{"compound": "tetragonal Mn2LaNaO6", "space_group": "P4/mmm", "system": "+0.8% uniaxial strain parallel to [110]", "method": "PBEsol", "remark": "not the ground state", "largest local magnetic moment (spin contribution) [Bohr magnetons]": 2.630, "strain energy [meV per atom]": 0.507, "uniaxial stress σ (positive in tension) [GPa]": 2.101}
{"compound": "TlRbPb2I6", "space_group": "P4/mmm", "method": "PBEsol", "lowest zone-center optical phonon frequency (negative if imaginary) [1/cm]": -38.53}
{"compound": "orthorhombic AlBi3O6", "space_group": "Imm2", "method": "r²SCAN+D3(BJ)-ATM", "calculated electronic band gap [eV]": 1.5}
{"compound": "monoclinic Sc2GeSiO7", "space_group": "Cm", "system": "biaxial ε∥ = +1.6%, (001) plane", "method": "HSE06", "calculated electronic band gap [eV]": 6.4}
{"compound": "monoclinic ZnSiSe3", "space_group": "Cm", "system": "P = 0.5 GPa", "method": "HSE06@PBE", "calculated minimum direct band gap [eV]": 1.206}
{"compound": "LaNi2BO6", "space_group": "R32", "method": "PBE", "mean atomic volume [A^3/atom]": 10}
{"compound": "tetragonal NbYO4", "space_group": "P-4m2", "method": "PBE", "directionally averaged hole effective mass (harmonic mean) [m₀]": 1.484}
{"compound": "cubic GaLiO2", "space_group": "Fd-3m", "method": "PBE", "remark": "doubtful: it includes the strain energy of another functional's geometry", "E_f [eV/atom]": -1.9}
{"compound": "orthorhombic In3PAs2", "space_group": "C222", "method": "PBEsol", "mean atomic volume [A^3/atom]": 27}
{"compound": "monoclinic ordered NiGe0.25Si0.75", "space_group": "Pm", "system": "biaxial ε∥ = +2.4%, (001) plane", "method": "r²SCAN+rVV10", "electronic density of states near the Fermi level (within about 0.2 eV) [states/eV per atom]": 0.234}
{"compound": "cubic PtSi", "space_group": "P2_13", "measured": "PtSi (Pnma): volume 14.95 Å³/atom (diffraction)", "method": "PBEsol", "mean atomic volume [A^3/atom]": 15}
{"compound": "monoclinic LuYSi2O7", "space_group": "C2", "method": "PBE0@PBE", "calculated electronic band gap [eV]": 7.6}
{"compound": "cubic K2SeBr6", "space_group": "Fm-3m", "method": "PBE", "E_f [eV/atom]": -1.0}
{"compound": "trigonal Bi2Mg2Sr", "space_group": "P-3m1", "method": "SevenNet-l3i5 (machine-learned potential)", "GH [GPa]": 11.54, "E_VRH [GPa]": 30.94, "elastic modulus C11 [GPa]": 47.79, "elastic modulus C12 [GPa]": 26.42, "elastic modulus C13 [GPa]": 24.75, "elastic modulus C33 [GPa]": 45.11}
{"compound": "Al7PAs5Sb", "space_group": "R3m", "method": "PBEsol+D3(BJ)", "calculated electronic band gap [eV]": 0.3}
{"compound": "orthorhombic AlB3N2As2", "space_group": "Pmm2", "method": "HSE06@PBE", "calculated electronic band gap [eV]": 0.9}
{"compound": "InCuO", "space_group": "Cmme", "method": "PBE", "electronic density of states near the Fermi level (within about 0.4 eV) [states/eV per atom]": 0.143}
{"compound": "Se", "space_group": "C2/m", "system": "at 2 GPa", "measured": "Se (hexagonal, P3121) at ambient pressure: density 4.8 g/cm³ (300 K)", "method": "r2SCAN", "a [Å]": 6.800, "lattice parameter b [Å]": 3.772, "unit cell dimension c [Å]": 5.186, "calculated density [g/cm^3]": 5.919, "nearest-neighbor distance averaged over all atoms [Å]": 2.636, "smallest first-neighbour distance of selenium [Å]": 2.614}
{"compound": "rhombohedral AlNb", "space_group": "R-3m", "method": "PBE", "electronic density of states near the Fermi level (within about 0.2 eV) [states/eV per atom]": 0.719, "⟨vF⟩ [10⁵ m/s]": 4.712}
{"compound": "TiSi5N8", "space_group": "I-4", "system": "at 3 GPa", "method": "LDA", "remark": "doubtful", "average electron effective mass [m₀]": 3.00}
{"compound": "GaB2N2P", "space_group": "Cm", "method": "rev-vdW-DF2", "calculated minimum direct band gap [eV]": 1.285}
{"compound": "trigonal ordered In0.5Ga0.5Sb", "space_group": "P3m1", "method": "LDA", "remark": "without LO-TO splitting", "highest-frequency Γ mode without LO–TO splitting [1/cm]": 214}
{"compound": "monoclinic CdAuPdPt", "space_group": "P2/m", "system": "biaxial ε∥ = +1.5%, (001) plane", "method": "PW91", "electronic density of states near the Fermi level (within about 0.2 eV) [states/eV per atom]": 0.502, "⟨vF⟩ [10⁵ m/s]": 5.788}
{"compound": "monoclinic Al2YLaO6", "space_group": "Pm", "method": "PBE", "calculated density [g/cm^3]": 4.958, "nearest-neighbor distance averaged over all atoms [Å]": 1.962, "a [Å]": 5.936, "lattice parameter b [Å]": 3.321, "unit cell dimension c [Å]": 6.470, "∠(a, c) of the conventional cell [°]": 97.23}
{"compound": "rhombohedral FeBiO3", "space_group": "R3c", "system": "biaxial ε∥ = -1%, (0001) plane", "measured": "unstrained FeBiO3 (rhombohedrally distorted perovskite, R3c): ordered moment 4.11 μB (single crystal, for Fe)", "method": "revTPSS", "remark": "not the ground state", "electronic density of states near the Fermi level (within about 0.2 eV) [states/eV per atom]": 0.542, "spin polarisation of the electronic states near the Fermi level [%]": -59.75, "largest local magnetic moment (spin contribution) [Bohr magnetons]": 2.898}
{"compound": "rhombohedral FeAlBi2O6", "space_group": "R3", "system": "-1.5% uniaxial strain parallel to [0001]", "method": "WC", "remark": "not the ground state", "mean atomic volume [A^3/atom]": 12}
{"compound": "spinel Co2NiS4", "method": "r2SCAN", "remark": "doubtful: it includes the strain energy of another functional's geometry", "E_f [eV/atom]": -0.6}
{"compound": "tetragonal AlFeLa2O6", "space_group": "P4/mmm", "method": "CHGNet 0.3.0 (machine-learned potential)", "remark": "without LO-TO splitting", "highest-frequency Γ mode without LO–TO splitting [1/cm]": 641}
{"compound": "NaLiS2", "space_group": "P63/mmc", "method": "WC", "calculated electronic band gap [eV]": 0.9}
{"compound": "trigonal Al3PAsSb", "space_group": "P3m1", "system": "in the Ga3PAsSb lattice", "method": "PET-OMat-S (machine-learned potential)", "bulk modulus K [GPa]": 60}
{"compound": "beta-CoGa", "method": "PBE", "remark": "without LO-TO splitting", "highest-frequency Γ mode without LO–TO splitting [1/cm]": 229}
{"compound": "cubic YSe", "space_group": "Fm-3m", "system": "in the YTe lattice", "method": "r2SCAN", "electronic density of states near the Fermi level (within about 0.2 eV) [states/eV per atom]": 0.664, "⟨vF⟩ [10⁵ m/s]": 6.686}